When NbP2S8 (P-4n2, No. 118) is calculated with HSE06, the atomic volume is 26.2 A^3/atom. When it is measured, the volume is 23.78 Å³/atom (diffraction).